First-principles data

According to r2SCANh, GaB$_{2}$P$_{2}$Sb (P3m1) has a calculated minimum direct energy gap of 1.139 eV.
At the HISS level, W2MoS5Se (Cm) shows a calculated minimum direct energy gap of 2.214 eV.
At the RS-DDH level, YOH (R-3m) shows a calculated minimum direct energy gap of 5.553 eV.
At the hybrid DFT (HSE06) level, chalcopyrite zinc germanium arsenide (+1.2% biaxial strain in the (110) plane) shows a calculated minimum direct energy gap of 0.872 eV, a total energy per atom referenced to zero strain of 3.018 meV per atom and a direction-averaged in-plane stress σ$_{ip}$ (positive for tension) of 1.745 GPa. Measurements on unstrained ZnGeAs2 (I-42d) find a band gap of 1.15 eV.